r²SCAN+rVV10 run on Rb2PbO3 [Cmc2_1] finished: formation energy = -1.40 eV per atom
HSE06 run on rhombohedral LaOF [R-3m] finished: formation energy = -4.01 eV per atom [experimental value: formation enthalpy = -1211 kJ/mol, or -4.184 eV/atom (powder, 298 K, oxide melt drop solution calorimetry)]
r²SCAN+rVV10 run on half-Heusler HfCoBi finished: formation energy = -0.34 eV per atom
r²SCAN run on CaNi4C [Cmcm] finished: formation energy = 0.30 eV per atom